DFT results

Formula, Symmetry, Case, Functional, Remark, Average volume per atom [A^3/atom], observed
Sr2ZrSnO6, P4/mmm, -, rigid-ion Morse (force field), -, 14.0, -
SrTiGeO5, P21/c, -1.2% biaxial strain in the (001) plane, MACE-MPA-0+D3(BJ) (machine-learned potential), -, 12.7, unstrained SrTiGeO5 (P21/c): volume = 12.75 Å³/atom (diffraction)
cubic GaAg, Pm-3m, -, DFT (LDA), -, 16.2, volume = 15.94 Å³/atom (diffraction)
cubic VCo2Pb, Fm-3m, -, PET-OMat-S (machine-learned potential), -, 14.4, -
rhombohedral La2GaAlO6, R-3, -, DFT-PBE, -, 11.7, -
HgCuAs, P4/nmm, at 3 GPa, DFT-r2SCAN, -, 17.8, -
Zr2VRu3Si3, Amm2, -2.4% biaxial strain in the (001) plane, DFT-PBE, -, 14.8, -
rhombohedral AuInSSe, R3m, -, PET-OMat-S (machine-learned potential), -, 21.4, -
cassiterite (SnO2), -, -, PBE+D3, -, 12.7, volume = 11.91 Å³/atom (diffraction)
Ga3V3N8, P-6, -1.6% uniaxial strain along [11-20], MACE-MPA-0 (machine-learned potential), -, 13.3, -
rhombohedral BaTiNi2Sb2, R3m, +2% uniaxial strain along [0001], MACE-MPA-0 (machine-learned potential), -, 23.3, -
cubic ordered In0.25Ga0.75N, Pm-3m, -, PET-OMAD-S (machine-learned potential), -, 10.4, -
antifluorite Li2Se, -, -, r²SCAN+D3(BJ), -, 17.5, volume = 18.05 Å³/atom (diffraction)
MnFe2, C2/m, -, DFT-PBEsol, doubtful, 10.4, -
wurtzite AlN, P6_3mc, -1.6% uniaxial strain along [0001], PBEsol+D3, -, 10.3, unstrained AlN (P63mc): volume = 10.43 Å³/atom (diffraction)
hexagonal ErSc, P-6m2, -, DFT-PBEsol, -, 26.4, -
hexagonal MoW2N3, P-62c, -, PET-MAD-S 1.6 (machine-learned potential), -, 10.1, -
orthorhombic SnSi2Ge3, Imm2, -, GFN1-xTB (tight binding), -, 24.4, -
cubic perovskite CsPbI3, -, at 0.5 GPa, PBEsol+D3, -, 46.6, "CsPbI3 (Pnma) at ambient pressure: volume = 44.51 Å³/atom (295 K, diffraction)"
trigonal Hf3Zr3Al6C10, P-3m1, -1% uniaxial strain along [0001], PET-OMAD-S (machine-learned potential), -, 11.8, -
cubic Ru3HgC, Pm-3m, -3% uniaxial strain along [110], rev-vdW-DF2, doubtful, 13.5, -
orthorhombic ZrV, Cmmm, -, DFT-PBE, not the ground state, 18.2, -
KLaTi2O6, Pmm2, -, DFT-PBEsol, -, 11.8, -
rhombohedral ordered AlP0.5As0.5, R3m, -, DFT-PBEsol, -, 22.1, -
cubic Re2CoSi, F-43m, -, RPBE, -, 13.6, -
orthorhombic NbW2ReS8, Pmm2, -0.8% biaxial strain in the (010) plane, rev-vdW-DF2, -, 17.6, -
B4N3P, Cm, -, DFT-PBE, -, 7.3, -
rhombohedral Hf2Nb2MoC5, R-3m, -, MACE-MPA-0 (machine-learned potential), -, 11.7, -
orthorhombic PbSiGe6, Amm2, -0.8% uniaxial strain along [010], PET-OMat-S (machine-learned potential), -, 25.5, -
rhombohedral Hf2Si3C5, R3m, +3% biaxial strain in the (0001) plane, DFT-PBE, -, 13.3, -
monoclinic In3Ga3NAs5, Pm, +1.6% uniaxial strain along [001], PET-OMat-S (machine-learned potential), -, 24.3, -
face-centered cubic Ni, -, -, DFT-PBE, -, 10.9, "volume = 10.94 Å³/atom (293 K, diffraction)"